Calculations on Cr3S2 [I4/mmm] with BEEF-vdW yield a volume of 14.4 Å³/atom.
Calculations on BaTiAs2O8 [P-3m1] with r2SCAN+rVV10 yield a volume of 15.1 Å³/atom.
Calculations on MgZn3Ge2O8 [Cm] with r2SCAN yield a volume of 9.6 Å³/atom.
Calculations on MnP-type NiSi [Pnma] (-1% [100] uniaxial strain) with PBEsol yield a volume of 11.8 Å³/atom. Experiment gives unstrained NiSi (Pnma) a volume of 12.09 Å³/atom (diffraction).
Calculations on RuNi [P3m1] with r2SCAN+rVV10 yield a volume of 12.2 Å³/atom.
Calculations on FrScSe2 [P6_3/mmc] with PET-MAD-S 1.6 (machine-learned potential) yield a volume of 30.4 Å³/atom.
Calculations on AlAsO4 [Fd-3m] with AM05 yield a volume of 10.8 Å³/atom. Experiment gives AlAsO4 (P3121) a volume of 13.61 Å³/atom (173 K, diffraction).
With PBEsol, we obtain for Ba4PoTe3 [Pm-3m] (+0.8% equibiaxial strain in (001)) a volume of 43.0 Å³/atom.
With SevenNet-0 (machine-learned potential), we obtain for Pb3SrTa2O9 [P6_3/m] a volume of 16.6 Å³/atom.
With LDA, we obtain for CaCd2ZnSe4 [R3m] (under 4 GPa pressure) a volume of 25.6 Å³/atom.
Calculations on ordered Hg0.25Cd0.75Te [Amm2] with PET-OMat-S (machine-learned potential) yield a volume of 36.5 Å³/atom.
With PET-OMat-S (machine-learned potential), we obtain for ordered Zr0.5Ti0.5Al [P4/mmm] a volume of 17.8 Å³/atom.
With HSE06, we obtain for TiAs [P6_3/mmc] (under 2.5 GPa pressure) a volume of 16.6 Å³/atom.
With PET-MAD-S 1.6 (machine-learned potential), we obtain for La4Y4BiSb3 [I4mm] a volume of 31.4 Å³/atom.
With HSE06, we obtain for Mg3La3AlGa2Si3 [C2] a volume of 23.6 Å³/atom.
Calculations on Cd3WN4 [I-42m] with r2SCAN yield a volume of 15.3 Å³/atom.
With HSE06, we obtain for Ca3MgCuAg [I4/mmm] a volume of 27.3 Å³/atom.
Calculations on Pb3CdSnS5 [R3m] (+0.5% [0001] uniaxial strain) with r2SCAN yield a volume of 24.9 Å³/atom.
With HSE06, we obtain for Ba3Pt2AuAs3 [R32] a volume of 26.5 Å³/atom.
Calculations on CdZn3S2Se2 [P3m1] with PET-OMAD-S (machine-learned potential) yield a volume of 22.1 Å³/atom.
With HSE06, we obtain for HfAsP [P4/nmm] a volume of 17.3 Å³/atom.
Calculations on NbPdGa [P6_3/mmc] with optB86b-vdW yield a volume of 15.6 Å³/atom.
Calculations on SrZrAs2O8 [C2/m] with HSE06 yield a volume of 15.2 Å³/atom.
With vdW-DF-cx, we obtain for Hf2CN4 [P-3m1] (+2% [0001] uniaxial strain) a volume of 12.3 Å³/atom.